According to PET-MAD-S 1.6 (machine-learned potential), orthorhombic NbWSi4 (F222) (remark: without LO-TO splitting) has a highest zone-center phonon of 431 cm⁻¹.

According to revPBE, a two-dimensional crystal of NiCl2 has an electron affinity of 5.23 eV.

According to GFN1-xTB (tight binding), monoclinic GeSi5C6 (Cm) (using the PbSi5C6 cell parameters) has an electron effective mass of 0.44 electron masses.

At the PET-MAD-S 1.6 (machine-learned potential) level, Sn3C2Ge (I-4m2) shows a volume of 19.6 Å³ per atom.

According to LDA (VWN)+SOC, rhombohedral TaSe2 (R-3m) has a density of states within about 0.2 eV of the Fermi level of 0.547 states/eV per atom and a mean Fermi velocity of 5.083 10⁵ m/s.

According to GGA-PBE, TiNiGe half-Heusler has a computed band gap of 0.63 eV.

According to HSE06@PBE, rhombohedral WS2 (under 1.5 GPa pressure) has a computed band gap of 1.24 eV. Experiment gives WS2 (3R, R3m) at ambient pressure an optical gap of 2.07 eV.

According to PBE+D3(BJ), stishovite (SiO2) (P42/mnm) (at 8 GPa) has an enthalpy relative to the Ibam structure of -510.7 meV/atom.

According to PET-OMAD-S (machine-learned potential), tetragonal MoCSi (I4mm) has an elastic constant C11 of 292.9 GPa, an elastic constant C12 of 46.69 GPa, an elastic constant C13 of 39.87 GPa, an elastic constant C33 of 267.9 GPa and an elastic constant C44 of -16.64 GPa.

At the GGA-PBEsol level, InSc2AlN4 (P3m1) (remark: doubtful: it includes the strain energy of another functional's geometry) shows a formation energy of -1.17 eV per atom.

At the PET-MAD-S 1.6 (machine-learned potential) level, half-Heusler HfNiSn (remark: without LO-TO splitting) shows a highest zone-center phonon of 230 cm⁻¹.

According to WC, CuAuSn8 (C222) (remark: doubtful) has a density of states within about 0.2 eV of the Fermi level of 0.462 states/eV per atom.

At the MS2 level, trigonal SnSi5 (P3m1) shows a formation energy of 0.12 eV per atom.

At the rSCAN level, monoclinic Ta3VN4O4 (Cm) (using the Ta3NbN4O4 cell parameters) shows a computed smallest direct gap of 1.791 eV.

At the GGA-PBE level, hexagonal Pr2O3 ((10-10) in-plane biaxial strain of -2%) shows a lattice constant c of 5.886 Å, a density of 7.243 g/cm³, a mean distance to the nearest neighbour of 2.363 Å, a shortest distance from Pr to its first shell of neighbours of 2.308 Å, a longest distance from Pr to its first shell of neighbours of 2.770 Å and a strain normal to the (10-10) plane of 2.981 %. In experiments on unstrained Pr2O3 (La2O3 type, P-3m1), a = 3.86, c = 6.018 Å. In experiments on unstrained Pr2O3 (hexagonal, P-3m1), the density is 6.9 g/cm³ (298 K).

According to PET-OMat-S (machine-learned potential), rhombohedral AgCu4CoSn2 (R3m) has an elastic constant C44 of 17.31 GPa.

At the CHGNet 0.3.0 (machine-learned potential) level, PbSb2O6-type CaSb2O6 ((10-10) in-plane biaxial strain of +2.4%) shows a volume of 14.2 Å³ per atom. In experiments on unstrained CaSb2O6 (P-31m), the volume is 13.27 Å³/atom (294 K, diffraction).

According to HSE06@PBE, trigonal MgZnO2 (P3m1) (+3% shear, axes [1-100] and [11-20]) has a computed smallest direct gap of 3.414 eV. Experimentally, MgZnO2 (alloy, P63mc) has a band gap of 4.5 eV (film).

According to GGA-PBE, orthorhombic ZrSi2O6 (C222) (uniaxial strain ε = -1% along [100]) has a lattice constant a of 5.159 Å, a lattice constant b of 9.990 Å, a lattice constant c of 6.074 Å, a density of 2.582 g/cm³, a mean distance to the nearest neighbour of 1.665 Å and a shortest distance from O to its first shell of neighbours of 1.624 Å.

At the DFT-LDA level, hexagonal NbMoSe2S2 (P-6m2) shows a volume of 18.8 Å³ per atom.

According to GLLB-SC, h-BN ((0001)-plane biaxial strain: +2%, cell clamped out of plane) has an electron effective mass of 0.66 electron masses.

At the HSE06@PBE level, a two-dimensional crystal of Ge3Si3P4As2 (+2% in-plane biaxial strain) shows a computed smallest direct gap of 2.426 eV.

At the GGA-PBE level, Fe4CoPtNi2 (P4/mmm) (remark: doubtful: it includes the strain energy of another functional's geometry) shows a formation energy of -0.07 eV per atom.

At the GGA-PBE level, a two-dimensional crystal of HfSeTe (+1% in-plane biaxial strain) shows an energy relative to the unstrained cell of 1.244 meV/atom and a mean in-plane stress, positive in tension of 0.615 N/m.

According to r²SCAN, 4H-SiC (P63mc) has a computed smallest direct gap of 3.788 eV. In experiments on SiC (3C, F-43m), the smallest direct gap is 6.0 eV (298 K).

At the GGA-PBEsol level, cubic BaMgAgN (F-43m) (remark: without LO-TO splitting) shows a highest zone-center phonon of 166 cm⁻¹.

According to r²SCAN, YSc4N5 (I4/m) (-1% biaxial strain in the (110) plane) has a volume of 11.9 Å³ per atom.

At the GGA-PBEsol level, tetragonal InAlNSb (P-4m2) shows a lowest optical phonon at the zone centre (negative if imaginary) of 23.53 cm⁻¹.

At the GGA-PBEsol level, rhombohedral Hf2RuNb2N5 (R3m) shows a formation energy of -1.22 eV per atom.

According to GFN1-xTB (tight binding), rhombohedral Sn7Si3 (R3m) has a volume of 30.1 Å³ per atom.

According to GGA-PBE, orthorhombic In5GaN6 (Pmm2) has a longest distance from N to its first shell of neighbours of 2.201 Å.

At the GGA-PBEsol level, Hf2N (P42/mnm) shows a computed band gap of 0.00 eV.